crystal, space group, case, functional, remark, result, lab value
AlTaO4, P2/c, -, SCAN, doubtful: it includes the strain energy of another functional's geometry, ΔHf -3.3 eV atom⁻¹, -
YPo, Fm-3m, "(10-10) surface plane, 6.3 Å slab", PBEsol, -, work function Φ 3.4 eV, -
BSi₂As, I-42d, "(110) surface plane, 7.2 Å slab", HSE06, doubtful: it includes the strain energy of another functional's geometry, γ_surf 1.7 J/m^2, -
SrB₂PbS₆, P-1, -, HSE06, -, theoretical band-gap energy 1.2 eV, -
Ba2CrNbO6, Fm-3m, "Co substituting for Cr, 1 in 4", PBEsol, "not the ground state; doubtful: the moment doesn't fit the electron count, so bands are partly filled on this k-mesh", total spin magnetic moment of the cell 11.8 Bohr magnetons; maximum spin magnetic moment on a single atom 2.755 Bohr magnetons, -
RaGaAs, P3m1, "(11-20) surface, 10.9 Å film", HSE06, -, IP 3.2 eV, -
Ni2Pd2Au3In2, Cm, -, AM05, -, theoretical band-gap energy 0.0 eV, -
defect chalcopyrite CdAl2Se4, I-4, "Ga substituting for Al (site 1 of 2), 1 in 10", rev-vdW-DF2, -, theoretical max. energy gap near EF 1.942 eV; theoretical ε(lowest unoccupied) − ε(highest occupied) 1.942 eV, "undoped CdAl2Se4 (I-4): band gap 3.08 eV (13 K, optical energy gap)"
Ga₃Al₂PSb₄, R3m, "(11-20) surface plane, 8.5 Å slab", HISS+SOC, -, theoretical band-gap energy 1.5 eV, -
VNbO₄, C2/c, "(010) surface plane, 10.0 Å slab", r²SCAN+D3(BJ)-ATM, -, magnetic moment 0.3 μ_B/atom, -
Rb2PdSSe, Cmc21, "(100) surface, 3.7 Å film", HSE06, -, mean distance to the closest neighbouring atom 2.732 Å; slab thickness between the outermost nuclei 2.607 Å; minimum interatomic distance 2.339 Å, -
CdSnP₂ chalcopyrite, -, "Bi incorporated on the Cd sublattice, sublattice concentration 1/8", r2SCAN, -, "unit cell dimension a 6.005 Å; cell length c 11.64 Å; ⟨dNN⟩ (dopant site, 4-fold coordination) 2.776 Å; atomic volume change ΔΩ/Ω0 2.811 %", -